First-principles data

SrSnC in P2_1/c, #14 was studied in r2SCAN, where its volume equals 27.5 Å³ per atom.

Within PBEsol, Pr4Mn8GeSi3C4 in Pm is found to have a volume of 14.1 Å³ per atom.

Within HSEsol, Li4HgS3 in P-4m2, #115 is found to have a volume of 17.5 Å³ per atom.

Within r²SCAN+rVV10, Au2RuTe3 in Pca2_1, #29 is found to have a volume of 22.2 Å³ per atom.

AlRuO4 in P2/c, #13 was studied in r²SCAN+U, where its volume equals 9.6 Å³ per atom.

Within r2SCAN, CaCdVO3Te in P2_1, #4 is found to have a volume of 20.2 Å³ per atom.

Within r2SCAN, LaRhWO6 in P2_1/c, #14 (non-spin-polarized) is found to have a volume of 12.6 Å³ per atom.

Within r2SCAN, Al3TcO6 in P2/c is found to have a volume of 9.1 Å³ per atom.

Y2CdS4 in I-4m2, #119 was studied in r²SCAN+rVV10, where its volume equals 22.8 Å³ per atom.

Within r2SCAN, Fe2PdAg in P4/mmm, #123 is found to have a volume of 14.1 Å³ per atom.

In the lab, Fe2AlB2 (Cmmm) shows a volume of 9.28 Å³/atom (diffraction). Fe2AlB2 MAB phase was studied in r2SCAN, where its volume equals 9.1 Å³ per atom.

ReFe4 in I4/mmm, #139 was studied in r2SCAN, where its volume equals 12.2 Å³ per atom.

W2RuSi3 in P1 was studied in r2SCAN, where its volume equals 13.9 Å³ per atom.

BaPrZnSbO6 in R3, #146 was studied in r2SCAN, where its volume equals 13.2 Å³ per atom.

Within r²SCAN+rVV10, Bi2Ge2S5 in Pnma, #62 is found to have a volume of 23.0 Å³ per atom.

YScZrO5 in P-1, #2 was studied in r2SCAN, where its volume equals 12.6 Å³ per atom.

Within r²SCAN+U, ScGaTiO5 in P2_1/c, #14 is found to have a volume of 10.1 Å³ per atom.

Ta6Mo12Ga5AlB24 in Pmm2 was studied in r2SCAN, where its volume equals 10.3 Å³ per atom.

In the lab, SbSI (Pnma) shows a volume of 29.49 Å³/atom (diffraction). antimony sulphoiodide in P3m1, #156 was studied in optB86b-vdW, where its volume equals 30.8 Å³ per atom.

In experiments on Ga2TeSe2 (I41md), the volume is 28.26 Å³/atom (diffraction). Within r²SCAN+rVV10, Ga2TeSe2 in Cc, #9 is found to have a volume of 27.0 Å³ per atom.

Cu8Bi in P2_1/c, #14 was studied in r2SCAN, where its volume equals 14.1 Å³ per atom.

Within r²SCAN+U, Li8Mn3Si4O15 in C2, #5 is found to have a volume of 10.3 Å³ per atom.

Experimentally, Sr2InF7 (P21/c) has a volume of 13.81 Å³/atom (diffraction). Sr2InF7 in Pnma, #62 was studied in r2SCAN, where its volume equals 14.0 Å³ per atom.

Nb3Ge5 in P-4n2 was studied in r2SCAN, where its volume equals 17.7 Å³ per atom.